{"formula": "SSb2SeTe", "case": "neutral Te-site vacancy (3-fold site) in a sheet, calculated in a cell of 20 atoms", "xc": "DFT (PBEsol)", "remark": "doubtful", "ionization potential [eV]": 4.98}
{"formula": "corundum-type Ga2O3", "case": "neutral O-site vacancy, calculated in a cell of 40 atoms", "xc": "HSE06@PBE", "calculated widest gap near the Fermi level [eV]": 3.125, "calculated gap between filled and empty levels [eV]": 3.125, "measured": "undoped Ga2O3 (α, corundum, R-3c): band gap 5.1 eV"}
{"formula": "Rb2KAsClF5", "sg": "I4mm", "xc": "DFT (PBEsol)", "formation energy [eV per atom]": -2.37}
{"formula": "AuAg3", "case": "(0001) film, about 7 Å thick, with Pt for the outermost Ag", "xc": "revPBE", "remark": "doubtful", "density of states within about 0.2 eV of the Fermi level [states/eV per atom]": 0.785}
{"formula": "manganese niobium arsenide MnNbAs2", "case": "(10-10) thin film, about 9 Å thick, with phosphorus in place of the outermost arsenic", "xc": "DFT (PBEsol)", "net magnetic moment [μB per atom]": 0.83}
{"formula": "SSeW", "sg": "P-3m1, #164", "case": "two-dimensional (2D) nanosheet, 3L", "xc": "PBE0@PBE", "remark": "doubtful", "ionization potential [eV]": 5.03}
{"formula": "barium selenide BaSe2", "sg": "C2/c, #15", "case": "(010) face, 4.8 Å thick layer", "xc": "r2SCAN meta-GGA", "mean distance to the nearest neighbour [Å]": 2.651, "distance between the film's outermost nuclei [Å]": 3.245, "shortest distance between two atoms [Å]": 2.378}
{"formula": "C2MoSi", "sg": "P63mc, #186", "xc": "r2SCAN meta-GGA", "remark": "doubtful: the average over energy may be far from the value at the Fermi level itself, and can even change the other way", "density of states within about 0.4 eV of the Fermi level [states/eV per atom]": 0.470}
{"formula": "samarium platinum silicide SmPtSi3", "sg": "I4mm, #107", "xc": "DFT (PBE)", "formation energy [eV per atom]": -0.77}
{"formula": "α-Ge3N4", "xc": "DFT (PBEsol)", "remark": "doubtful", "formation energy [eV per atom]": -0.14, "measured": "Ge3N4 (phase not stated): formation enthalpy -68.2 kJ/mol (298 K)"}
{"formula": "Mn-Fe compound Mn2Fe3", "case": "(100) thin film, slab thickness ca. 10 Å, Miller indices {211} in the underlying cubic lattice, Cr substitution at the outermost Mn positions", "xc": "DFT (PBE)", "remark": "doubtful", "density of states within about 0.2 eV of the Fermi level [states/eV per atom]": 1.545}
{"formula": "ordered Ta1.5Nb1.5C2N", "sg": "Pm, #6", "xc": "MACE-MPA-0 (machine-learned potential)", "formation energy [eV per atom]": -0.43}
{"formula": "ThRh2Si2", "sg": "I4/mmm", "case": "(100) surface, 6.1 Å film", "xc": "r2SCAN meta-GGA", "work function [eV]": 4.11}
{"formula": "Nb-W-Mo compound Nb2WMo2", "sg": "R-3m, #166", "case": "(0001) face, 13.8 Å thick layer", "xc": "DFT (PBEsol)", "mean distance to the nearest neighbour [Å]": 2.659, "distance between the film's outermost nuclei [Å]": 12.31, "shortest distance between two atoms [Å]": 2.475}
{"formula": "ordered Sn0.75Si0.25C", "sg": "P-43m, #215", "case": "P at the Sn position, on 1 of 12 sublattice sites", "xc": "revPBE+D3(BJ)", "remark": "doubtful: it includes the strain energy of another functional's geometry", "substitution energy [eV]": 0.21}
{"formula": "α-Al2O3", "sg": "R-3c, #167", "case": "Zr at the Al position, on 1 of 16 sublattice sites", "xc": "DFT (PBE)", "calculated widest gap near the Fermi level [eV]": 5.370, "calculated gap between filled and empty levels [eV]": 0.000, "measured": "undoped Al2O3 (R-3c): band gap 8.8 eV"}
{"formula": "Ga3Al3Sb3BiAs2", "sg": "Cm", "xc": "DFT (PBE)", "energy of mixing from GaAlSbBi and GaAlSbAs in the R3m structure [meV/atom]": -0.639}
{"formula": "hafnium zirconium nitride HfZr2N3", "sg": "P-3m1, #164", "case": "(10-10) face, 5.5 Å thick layer", "xc": "DFT (PBEsol)", "work function [eV]": 3.82}
{"formula": "W", "case": "(001) thin film, about 14 Å thick, with titanium in place of the outermost tungsten", "xc": "DFT (PBE)", "density of states within about 0.2 eV of the Fermi level [states/eV per atom]": 0.790}
{"formula": "nickel silicide NiSi2", "sg": "Fm-3m, #225", "case": "(111) face, 15.6 Å thick layer", "xc": "DFT-LDA", "density of states at the Fermi level [states/eV per atom]": 0.334}
{"formula": "lanthanum manganese arsenide LaMnAs", "sg": "P4/nmm, #129", "case": "(100) face, 8.0 Å thick layer", "xc": "r2SCAN+rVV10", "remark": "doubtful: it includes the strain energy of another functional's geometry", "surface energy [J/m²]": 1.05}
{"formula": "GeO2", "case": "(001) thin film, about 9 Å thick, with sulfur in place of the outermost oxygen", "xc": "HSE06 hybrid DFT", "calculated smallest direct gap [eV]": 2.734}
{"formula": "ordered Hf0.5Zr0.5Si0.5Ge0.5O4", "sg": "P2, #3", "xc": "r2SCAN meta-GGA", "mean electron effective mass [electron masses]": 0.80}
{"formula": "Ti2Pt2GeSi", "sg": "P-4m2", "case": "neutral Pt-on-Ge antisite, under -0.75% of biaxial strain in the (001) plane, 48-atom cell", "xc": "DFT-LDA", "remark": "doubtful: the moment doesn't fit the electron count, so bands are partly filled on this k-mesh", "net spin moment of the cell [μB]": 1.782, "largest spin moment on one atom [μB]": 0.194}
{"formula": "SnPtSSe3", "sg": "Pm", "case": "Al substituting for Sn, 25% Al", "xc": "r2SCAN+D3(BJ)", "lattice constant a [Å]": 5.499, "lattice constant b [Å]": 3.726, "lattice constant c [Å]": 6.410, "mean distance from the doped site to its 6 nearest neighbours [Å]": 2.533, "change in volume per atom [%]": -4.065}
{"formula": "CGe3Si3Sn", "sg": "Pmm2, #25", "case": "neutral antisite Si on the Sn sublattice, 32-atom host supercell, chemical potentials taken from the elemental phases", "xc": "LAK", "remark": "doubtful: it includes the strain energy of another functional's geometry", "formation energy [eV]": -1.00}
{"formula": "Ta-Ir-Co compound TaIrCo2", "sg": "P4/mmm, #123", "case": "neutral antisite Co on the Ta sublattice, calculated in a cell of 32 atoms", "xc": "DFT (PBEsol)", "density of states within about 0.4 eV of the Fermi level [states/eV per atom]": 1.004, "spin polarisation near the Fermi level [%]": -5.33, "largest spin moment on one atom [μB]": 1.972}
{"formula": "Ga3Al2AsSb4", "sg": "Imm2", "case": "(100) surface, 8.6 Å film", "xc": "DFT (PBEsol)", "ionization potential [eV]": 4.70}
{"formula": "niobium carbide NbC", "case": "(110) thin film, about 13 Å thick, with titanium in place of the outermost niobium", "xc": "RPBE", "density of states within about 0.2 eV of the Fermi level [states/eV per atom]": 0.389}
{"formula": "titanium niobium oxide TiNbO4", "sg": "I-4m2, #119", "case": "(100) face, 7.8 Å thick layer", "xc": "HSEsol", "remark": "doubtful: this k-mesh is coarse for a metal", "work function [eV]": 3.97}
{"formula": "C2CaO6Zn", "sg": "R-3, #148", "case": "Ga at the C position, on 1 of 8 sublattice sites", "xc": "r2SCAN+D3(BJ)", "remark": "doubtful: the cell isn't fully relaxed", "calculated widest gap near the Fermi level [eV]": 4.236, "calculated gap between filled and empty levels [eV]": 0.000}
{"formula": "wurtzite AsIn", "sg": "P63mc, #186", "case": "(10-10) face, 11.2 Å thick layer", "xc": "HSE06+D3(BJ)", "calculated band gap [eV]": 1.20, "measured": "AsIn (wurtzite, P63mc): band gap 0.48 eV (nanostructure, 10 K, polarized photocurrent spectroscopy)"}